Computed values

We ran DFT (r2SCAN) on Mg3Bi2 [I-42d] and found that its bulk modulus is 34 GPa. Experimentally, Mg3Bi2 (trigonal CaAl2Si2-type, P-3m1) has a bulk modulus of 37 GPa (300 K, equation of state fit to powder XRD).
When LaCr₃O₆ [Pnma] is calculated with r2SCAN+U, the bulk modulus is 187 GPa.
When MgCu [Pm3̄m] is calculated with DFT (r2SCAN), the bulk modulus is 77 GPa.
When NaLiV₂Mo₂O₁₂ [R3] is calculated with r2SCAN+rVV10, the bulk modulus is 84 GPa.